Calculated properties

r2SCAN+SOC gives neutral Au_i in LaYAuZn (space group P4mm, no. 99) (32-atom cell, chemical potentials of the pure elements) (remark: doubtful: it includes the strain energy of another functional's geometry) a defect formation energy of 0.1 eV.
HSE06 predicts that the Mg2Pd4Sn3(001) surface (space group C2/m, no. 12) (d_slab = 9.1 Å) (remark: doubtful: it includes the strain energy of another functional's geometry) has a surface energy of 0.9 J/m2.
revTPSS gives a neutral Al vacancy (next to 1 As and 3 P) in In2AlP2As (space group Cm) (36-atom cell) (remark: doubtful: the moment doesn't fit the electron count, so bands are partly filled on this k-mesh) a net spin moment of the cell of 0.605 μB and a largest spin moment on one atom of 0.099 μB.
PBEsol+SOC gives SrAgVTe3 (space group P21/m) a density of states within about 0.4 eV of the Fermi level of 0.560 states/eV per atom, a largest spin moment on one atom of 2.153 μB and a largest orbital moment on one atom, in size of 0.041 μB.
PBEsol gives Ni2H (space group P-3m1, no. 164) a density of states within about 0.4 eV of the Fermi level of 1.428 states/eV per atom, a spin polarisation near the Fermi level of -16.42 % and a largest spin moment on one atom of 0.148 μB.
LDA predicts that Ge2TeSeS5 (space group Cm, no. 8) (remark: doubtful: it includes the strain energy of another functional's geometry) has an energy of formation of -0.2 eV/atom.
LDA (VWN) predicts that the Ti2TaMo2(0001) surface (space group R-3m, no. 166) (d_slab = 13.9 Å) (remark: doubtful: it includes the strain energy of another functional's geometry) has a surface energy of 2.6 J/m2.
HSE06 gives Fe_Al in YAP (YAlO3) (sublattice concentration 1/8) (remark: doubtful: two programs disagree under PBEsol) a substitution energy of 3.8 eV.
mBEEF gives a neutral Ge vacancy (site 4 of 4) in SnGe4 (space group C2/m) (30-atom cell, Sn-rich) (remark: doubtful: it includes the strain energy of another functional's geometry) a defect formation energy of 2.9 eV.
r²SCAN predicts that the (010) surface of TlNi3O6 (space group C2/m) (16.9 Å film) has an electron affinity of 5.5 eV.
LDA gives As substituting for Si (5-fold site) in Mg5Si3 (space group Fmmm) (1 in 12) a substitution energy of -0.8 eV.
PBEsol gives a neutral Al vacancy in HAlSO5 (space group C2/c) (32-atom cell) a mean outward shift of the defect site's first shell of neighbours of 0.143 Å and a largest shift of a host atom of 0.473 Å.
HSE06 predicts that the TaNbC2(11-20) surface (space group R3m, no. 160) (d_slab = 4.6 Å) has a work function of 3.8 eV.
BLYP gives the Ni3Sb2As2(010) surface (space group P21/c, no. 14) (d_slab = 6.4 Å) a work function of 4.3 eV.
In the lab, AgAlO2 (Pna21) shows a band gap of 2.8 eV (powder). DD-r2SCANH predicts that 2H-AgAlO2 has a calculated widest gap near the Fermi level of 3.409 eV and a calculated gap between filled and empty levels of 3.409 eV.
SevenNet-l3i5 (machine-learned potential) predicts that Sc3Zr2N4 (space group R-3m, no. 166) has an energy of formation of -1.7 eV/atom.